First-principles data

With r2SCAN+rVV10, we obtain for monoclinic CdAl4P4Se in Cm, #8 an average volume per atom of 21.7 Å³/atom.

With r²SCAN, we obtain for tetragonal MgZnSnO4 in P4_122, #91 an average volume per atom of 11.4 Å³/atom.

With r²SCAN, we obtain for orthorhombic V5InC2 in Immm, #71 an average volume per atom of 12.0 Å³/atom.

Calculations on orthorhombic K2CdO2 in Pbcn, #60 with r2SCANh yield an average volume per atom of 19.0 Å³/atom. Experimentally, K2CdO2 (Pbcn) has a volume of 19.20 Å³/atom (diffraction).

Calculations on arsenolite (As4O6) in Fd-3m with r2SCAN+rVV10 yield an average volume per atom of 16.3 Å³/atom. Experiment gives it a volume of 16.98 Å³/atom (diffraction).

With HSE06, we obtain for Li2MgGeO4 in Pmn21 an average volume per atom of 10.8 Å³/atom.

Calculations on Cr3Pd13 in I4/mmm with r²SCAN yield an average volume per atom of 14.8 Å³/atom.

With r²SCAN, we obtain for cubic Co4GaSe8 in F-43m, #216 an average volume per atom of 19.5 Å³/atom.

With r2SCAN+rVV10, we obtain for orthorhombic La5Au2As in Pbam, #55 an average volume per atom of 30.4 Å³/atom.

Calculations on triclinic CaZrTi2O7 in P-1, #2 with HSE06 yield an average volume per atom of 11.5 Å³/atom.

With r²SCAN, we obtain for orthorhombic Sc5Si2Bi2 in Cmce, #64 an average volume per atom of 22.3 Å³/atom.

Calculations on tetragonal AgCd2GaS4 in I-42m, #121 with r²SCAN yield an average volume per atom of 23.4 Å³/atom. When AgCd2GaS4 (Pmn21) is measured, the volume is 23.30 Å³/atom (293 K, diffraction).

With PBEsol, we obtain for orthorhombic La11Rh4In9 in Cmmm, #65 an average volume per atom of 26.5 Å³/atom.

With r2SCAN+rVV10, we obtain for rhombohedral CsLaTe2 in R-3m, #166 an average volume per atom of 42.9 Å³/atom.

Calculations on B2 ScIr in Pm-3m, #221 with r2SCAN+rVV10 yield an average volume per atom of 16.4 Å³/atom. Experiment gives it a volume of 16.48 Å³/atom (diffraction).

Calculations on tetragonal Y2Sc2Ga2O in I4/mmm, #139 with r²SCAN yield an average volume per atom of 20.3 Å³/atom.